{"compound": "Mg6CdZnO8", "space_group": "No. 123", "system": "neutral antisite Zn on the Mg sublattice (site 2 of 3), 32-atom simulation cell, with respect to the elemental phases", "method": "PW91", "remark": "doubtful: it includes the strain energy of another functional's geometry", "ΔEf [eV]": 2.7}
{"compound": "LiBiO3 (lithium bismuthate)", "space_group": "No. 167", "system": "(11-20) facet, t_film = 5.4 Å", "method": "GGA-PBEsol", "calculated bandgap energy [eV]": 0.6, "measured": "bulk LiBiO3 (Pccn): optical gap 1.8 eV (diffuse reflectance)"}
{"compound": "Zn4CdS3Se2", "space_group": "No. 8", "method": "GGA-PBE", "formation energy per atom [eV/atom]": -0.7}
{"compound": "AlN", "system": "(11-20) film, about 11 Å thick", "method": "HSE06@PBE", "calculated bandgap energy [eV]": 4.2}
{"compound": "Ga5AlN6", "space_group": "No. 157", "system": "(10-10) facet, t_film = 9.5 Å", "method": "GGA-PBEsol", "ionization energy [eV]": 6.0}
{"compound": "1T'-molybdenum ditelluride", "method": "r²SCAN+rVV10", "DOS within ~0.4 eV of EF [states/eV per atom]": 0.324}
{"compound": "NiAs-type SnCu", "space_group": "No. 194", "system": "(10-10) facet, t_film = 14.1 Å", "method": "LDA", "E_surf [J m⁻²]": 1.1}
{"compound": "hcp lead", "space_group": "No. 194", "system": "(0001) facet, t_film = 14.6 Å", "method": "PET-MAD-S 1.6 (machine-learned potential)", "E_surf [J m⁻²]": 0.3, "measured": "Pb (Fm-3m): mean surface energy 0.62 J/m² (high temperature, printed temperature unit doubtful)"}
{"compound": "ordered Hg0.5Zn0.5S", "space_group": "No. 156", "system": "(11-20) facet, t_film = 5.9 Å", "method": "GGA-PBE", "conduction band minimum below the vacuum level [eV]": 4.1}
{"compound": "KRbSn2O3", "space_group": "No. 166", "method": "MACE-MPA-0 (machine-learned potential)", "V/N [Å³/atom]": 25}
{"compound": "InAl2PAs2", "space_group": "No. 8", "method": "GGA-PBEsol", "electron band mass [m₀]": 0.33}
{"compound": "delafossite PdCoO2", "system": "(11-20) facet, t_film = 8.4 Å", "method": "LDA", "remark": "doubtful: it includes the strain energy of another functional's geometry", "E_surf [J m⁻²]": 2.0}
{"compound": "PbZnO2", "space_group": "No. 99", "method": "rVV10", "calculated bandgap energy [eV]": 1.5}
{"compound": "CuZnS2", "space_group": "No. 26", "system": "(010) facet, t_film = 13.0 Å", "method": "PBE+D3", "DOS within ~0.2 eV of EF [states/eV per atom]": 0.713}
{"compound": "InGaAlAs3", "space_group": "No. 156", "system": "(11-20) facet, t_film = 10.3 Å", "method": "LDA", "remark": "doubtful: it includes the strain energy of another functional's geometry", "E_surf [J m⁻²]": 0.7}
{"compound": "Co3NiSi8", "space_group": "No. 221", "system": "Sn substituting for Si, on 1 of 16 sublattice sites", "method": "SCAN", "DOS within ~0.4 eV of EF [states/eV per atom]": 0.238}
{"compound": "fluorite-type lanthanum dihydride", "system": "neutral La vacancy defect, 48-atom cell, H-rich growth conditions", "method": "r²SCAN", "ΔEf [eV]": 1.2}
{"compound": "rhombohedral germanium selenide", "space_group": "No. 160", "method": "GGA-PBE", "V/N [Å³/atom]": 24, "measured": "GeSe (Pnma): volume 22.57 Å³/atom (diffraction)"}
{"compound": "P4Te3", "space_group": "No. 166", "method": "LDA", "DOS within ~0.4 eV of EF [states/eV per atom]": 0.274}
{"compound": "Cs4AgAu3O4", "space_group": "Fmm2", "system": "Co substituting for Au (site 1 of 2), 1 in 9", "method": "r²SCAN", "substitution energy E_sub [eV]": -0.1}
{"compound": "Bi2Sb2S3Te3", "space_group": "C2/m", "system": "sheet, 1 layer", "method": "optB88-vdW", "electron band mass [m₀]": 0.13}
{"compound": "NaCu4Sb2", "space_group": "No. 166", "system": "(11-20) facet, t_film = 4.3 Å", "method": "GGA-PBE", "WF [eV]": 4.2}
{"compound": "Ta2Mo2O11", "space_group": "No. 166", "system": "ultrathin sheet, 2-layer slab", "method": "PBE+D3(BJ)", "cleavage energy Ecl [J m⁻²]": 0.5}
{"compound": "HfTaSe3Te", "space_group": "No. 6", "system": "Cl substituting for Se (site 4 of 6), on 1 of 12 sublattice sites", "method": "rev-vdW-DF2", "remark": "doubtful: it includes the strain energy of another functional's geometry", "substitution energy E_sub [eV]": -0.2}